Simulation summary

HfSiC2 [P-4m2] (uniaxial strain ε = -3% along [100]) was studied in SCAN, where its V/N equals 12.8 Å^3/atom.
Ti2CGe MAX phase [P63/mmc] (uniaxial strain ε = -1.5% along [0001]) was studied in MACE-MPA-0 (machine-learned potential), where its V/N equals 13.3 Å^3/atom.
Within MACE-MPA-0 (machine-learned potential), H-phase AlTi2C is found to have a V/N of 13.8 Å^3/atom.
Within PBEsol, HgLa [R-3m] is found to have an elastic stiffness c33 of 97.78 GPa, an elastic stiffness c44 of 13.99 GPa, a highest Gamma-point phonon wavenumber of the calculated cell of 97.23 1/cm, a Voigt-Reuss-Hill Poisson ratio ν_VRH of 0.373, an isotropic aggregate V_P of 2.838 km/s and a transverse elastic wave velocity in the polycrystal of 1.276 km/s.
Within PBEsol, GaSb (+1.2% (001) biaxial strain) is found to have a transverse elastic wave velocity in the polycrystal of 2.361 km/s and a Debye temperature from elastic constants of 254.1 K. Experimentally, unstrained GaSb (F-43m) has a transverse speed of sound of 2.52 km/s and a Debye temperature of 266 K (referred to 0 K).
AlRu [P63/mmc] was studied in r2SCAN, where its V/N equals 13.9 Å^3/atom. Experimentally, AlRu (Pm-3m) has a volume of 13.39 Å³/atom (diffraction).
AgNi3Mg4Sb4 [P-43m] was studied in PBEsol, where its heat of formation equals -0.39 eV per atom.
ordered Al0.75Ga0.25P [P-43m] was studied in PBEsol, where its mass per unit volume equals 2.796 g/cm³, its avg. NN distance r_NN equals 2.365 Å, its unit-cell edge length a equals 5.463 Å, its mean Al–neighbor distance (4 nearest neighbors) equals 2.366 Å and its mean Ga–neighbor distance (4 nearest neighbors) equals 2.364 Å.
Within PBEsol, Ag [Fm-3m] (at 3 GPa) is found to have a room-temperature resistivity of 1.5 uOhm cm. Experimentally, Ag (fcc, Fm-3m) at ambient pressure has a resistivity of 1.6 μΩ cm (293 K).
Pb2SnS2Se [I4/mmm] was studied in LDA, where its elastic stiffness c44 equals 19.71 GPa, its Voigt-Reuss-Hill Poisson ratio ν_VRH equals 0.266, its isotropic aggregate V_P equals 3.813 km/s, its transverse elastic wave velocity in the polycrystal equals 2.153 km/s and its Debye temperature from elastic constants equals 244.6 K.
Within PBEsol, NaCl-type SrS (+4.5% (111) biaxial strain) (remark: without LO-TO splitting) is found to have a top zone-centre optical mode of 164 1/cm. As measured, unstrained SrS (Fm-3m) has a zone-centre TO phonon of 185 cm⁻¹.
gamma-AlTi (uniaxial strain ε = -2.4% along [110]) was studied in PBEsol, where its room-temperature resistivity equals 19.6 uOhm cm. In experiments on unstrained AlTi (phase not stated), the resistivity is 48.5 μΩ cm (fused sample).